Simulation summary

compound & symmetry & case & method & remark & result & measured \\
\hline
RbLuF$_{4}$ (rubidium lutetium fluoride) & R$\bar{3}$m & - & DFT-PBE & - & E$_{form}$ -3.58 eV per atom & - \\
LiW$_{3}$S$_{6}$ (lithium tungsten sulfide) & P$\bar{3}$m1 & - & GFN1-xTB (tight binding) & without LO-TO splitting & highest-frequency Γ mode without LO–TO splitting 393 1/cm & - \\
Zn2SeTe & P3m1 & - & DFT-PBE & - & Debye temperature (elastic) 234.8 K & - \\
InN & P-6m2 & - & GFN1-xTB (tight binding) & doubtful: the cell is unstable against strain in DFT & G$_{Hill}$ 25.28 GPa; VRH Young's modulus 70.39 GPa; Hill-averaged Poisson ratio 0.392 & - \\
m-HfO$_{2}$ & - & ε$_{biax}$ = -0.5% in the (010) plane & DFT-PBEsol & doubtful & reciprocal of the direction-averaged inverse hole effective mass 2.805 m0 & - \\
pyrite-type SnO2 & Pa-3 & - & DFT-PBEsol & doubtful & calculated band-gap energy 0.81 eV & SnO2 (P42/mnm): band gap 3.5 eV (n-type electrode) \\
Ge$_{2}$SbScTe$_{5}$ & P3m1 & ε$_{biax}$ = +1% in the (0001) plane & DFT (LDA) & - & V/N 28.3 Å³/atom & - \\
KFeTe$_{2}$ (potassium iron telluride) & C2/c & - & DFT-PBEsol & - & V/N 30.6 Å³/atom & - \\
SSeV$_{2}$ & Pmmn & ε$_{biax}$ = +1.6% in the (010) plane & DFT-PBEsol & - & lattice parameter a 3.260 Å; b 6.064 Å; cell parameter along the c axis 5.815 Å; ρ$_{calc}$ 6.152 g/cm³; ⟨d$_{NN}$⟩ 2.351 Å; distance from sulfur to the closest atom in its first coordination shell 2.283 Å & - \\
MoOS & F$\bar{4}$3m & [001], [110] shear strain component = +1.8% & PBE0@PBE & - & highest spin magnetic moment among all atomic sites 1.700 μ_B & - \\
Tl2O & - & sheet, -1.5% biaxial strain in its plane & PBE+SOC & - & calculated band-gap energy 0.87 eV & - \\
TiZrCrN$_{3}$ (titanium zirconium chromium nitride) & I4mm & - & hybrid DFT (HSE06) & - & calculated band-gap energy 0.00 eV & - \\
AlHO$_{2}$ & - & sheet, uniaxially strained in-plane by +2.4%, normal to a shortest lattice vector & HSEsol & doubtful: the run may have ended in a false, metastable or unconverged electronic or spin state & calculated direct gap E$_{g}$,dir 5.895 eV & - \\
TlI (thallium iodide) & - & sheet, biaxial strain ε$_{∥}$ = +2% & SevenNet-0 (machine-learned potential) & - & lowest zone-center optical phonon frequency (negative if imaginary) 17.44 1/cm & - \\
MgTiO$_{3}$ (magnesium titanium oxide) & C2/m & - & rigid-ion Morse (force field) & doubtful: it relaxed to a cell whose proportions differ from the given one's by over 8% & V/N 11.6 Å³/atom & MgTiO3 (R-3): volume 10.26 Å³/atom (diffraction) \\
BrCl$_{3}$Cs$_{2}$Rb$_{2}$ & P4mm & biaxially strained by +1.6% in the (100) plane, cell otherwise fixed & B3LYP & - & calculated direct gap E$_{g}$,dir 6.023 eV & - \\